DFT results

[optB88-vdW] Zr6CrAs2 [P-62m] (remark: doubtful: it includes the strain energy of another functional's geometry): ΔHf = -0.59 eV/atom
[WC] AgAu2PSe4 [I-42m]: ΔHf = 0.05 eV/atom
[vdW-DF-cx] palladium aluminum fluoride (PdAl2F5) [P4/mmm] (remark: doubtful: it includes the strain energy of another functional's geometry): ΔHf = -1.29 eV/atom
[hybrid DFT (HSE06)] Pd5Al intermetallic [Pmmn]: ΔHf = -0.55 eV/atom
[hybrid DFT (HSE06)] C4Ge3 [C2/m] (remark: doubtful: it includes the strain energy of another functional's geometry): ΔHf = 0.60 eV/atom
[DFT-LDA] C3H20N4Se10 [Fmm2] (remark: doubtful: it includes the strain energy of another functional's geometry): ΔHf = -0.17 eV/atom
[PET-OMat-S (machine-learned potential)] ordered Pd2Ge0.5Si0.5 [P4/mmm]: ΔHf = -0.54 eV/atom
[optB88-vdW] Ge2SSe2Sn [Imm2]: ΔHf = -0.39 eV/atom
[DFT-LDA] YRu3AlSn intermetallic [P63/mmc]: ΔHf = -0.17 eV/atom
[DFT (PBEsol)] D03 Fe3Si, magnetic ordering: ferromagnetic: ΔHf = -0.37 eV/atom [experiment: Fe3Si (Fm-3m): formation enthalpy -93.8 kJ/mol (298 K)]
[rev-vdW-DF2] ReS3Se3Ti2 [Cm] (remark: doubtful: it includes the strain energy of another functional's geometry): ΔHf = -0.98 eV/atom
[SevenNet-l3i5 (machine-learned potential)] LuO4P [P4/nbm]: ΔHf = -2.89 eV/atom [experiment: LuO4P (I41/amd): formation enthalpy -1956 kJ/mol (powder, 298.15 K, oxide-melt solution calorimetry)]
[DFT (PBEsol)] AcLaTl2Te3Se [Cm], Cm order with 50% unlike pairs: ΔHf = -1.14 eV/atom
[r2SCAN+D3(BJ)] Mo3S2Se4Te2Ti [P3m1] (remark: doubtful: it includes the strain energy of another functional's geometry): ΔHf = -0.75 eV/atom
[DFT (r2SCAN)] Sc2RuPt intermetallic [Fm-3m]: ΔHf = -1.04 eV/atom
[LAK] CoSSb [P21/c] (remark: doubtful: it includes the strain energy of another functional's geometry): ΔHf = -0.22 eV/atom
[DFT (r2SCAN)] lead niobium selenide (PbNb6Se16) [Amm2]: ΔHf = -0.57 eV/atom
[DFT (PBEsol)] VIrSi [P-62m]: ΔHf = -0.64 eV/atom
[LAK] Cd8SeS3Te4 [C2] (remark: doubtful: it includes the strain energy of another functional's geometry): ΔHf = -0.73 eV/atom
[WC] MgCdHgTe3 [C2221] (remark: doubtful: it includes the strain energy of another functional's geometry): ΔHf = -0.43 eV/atom
[DFT (PBEsol)] chromium molybdenum fluoride (CrMoF6) [R-3]: ΔHf = -2.40 eV/atom
[vdW-DF-cx] TaCu3 intermetallic [P63/mmc]: ΔHf = 0.18 eV/atom
[optPBE-vdW] C5H5NS3 [P-1] (remark: doubtful: it includes the strain energy of another functional's geometry): ΔHf = 0.00 eV/atom
[DFT-LDA] MgCo2Pb intermetallic [P4/mmm]: ΔHf = 0.19 eV/atom